First-principles data

Formula & Space group & Theory & Shear modulus [GPa] & Young's modulus [GPa] & lab value \\
\hline
KNi$_{2}$Si$_{2}$F & #139 & r2SCAN meta-GGA & 26 & 70 & - \\
Fe$_{2}$Pd$_{7}$ & #12 & r2SCAN meta-GGA & 59 & 159 & - \\
epsilon-FeSi & - & r2SCAN meta-GGA & 135 & 329 & shear modulus 116.5 GPa (ultrasonic interferometry with synchrotron X-rays), Young's modulus 310 GPa \\
CuZnS2 & I-42d & r2SCAN meta-GGA & 21 & 57 & - \\
GeS$_{2}$ & #137 & r²SCAN+D4 & 19 & 47 & GeS2 (amorphous): shear modulus 6.06 GPa (glass, listed for glass transition range), Young's modulus 20 GPa \\
LaMnHfTiO$_{6}$ & #13 & r2SCAN meta-GGA & 67 & 178 & - \\
Hf2AuB3 & Cmcm & r2SCAN meta-GGA & 163 & 394 & - \\
BaAgScTe$_{3}$ & #63 & r²SCAN+rVV10 & 23 & 59 & - \\
TiNi15Cu14H16 & P1 & r2SCAN meta-GGA & 65 & 175 & - \\
Cs$_{5}$Mo$_{4}$AsO$_{16}$ & #2 & r2SCAN meta-GGA & 7 & 19 & - \\
CsLa$_{2}$Te$_{3}$ & #164 & r2SCAN meta-GGA & 18 & 45 & - \\
CdAlAsTe & #31 & r2SCAN meta-GGA & 25 & 66 & - \\
Cr2ZrTe4 & P31m & r²SCAN+rVV10 & 33 & 81 & - \\
Ta3Mo2Ni4 & I4/mmm & r2SCAN meta-GGA & 100 & 262 & - \\
CaInSn2N2 & P-3m1 & r²SCAN+rVV10 & 36 & 90 & - \\
Ti6Sn2O & P-3m1 & r2SCAN meta-GGA & 34 & 95 & - \\
Lu$_{4}$MgAl$_{6}$O$_{16}$ & #12 & r2SCAN meta-GGA & 72 & 186 & - \\
Ce$_{2}$ZrO$_{6}$ & #164 & r2SCAN meta-GGA & 88 & 231 & - \\
Cs8Fe8SnSi15O48 & P1 & r²SCAN+U & 17 & 44 & - \\
Nb2S & P4/nmm & r²SCAN+D4 & 57 & 142 & - \\
Ac3BiS3 & P213 & r²SCAN+rVV10 & 24 & 62 & - \\
GaSeI & #160 & r²SCAN+D4 & 14 & 36 & - \\
GaAlSb$_{2}$ & #160 & r2SCAN meta-GGA & 33 & 83 & - \\
LiCuAl2Se4 & Pc & r²SCAN+rVV10 & 24 & 64 & - \\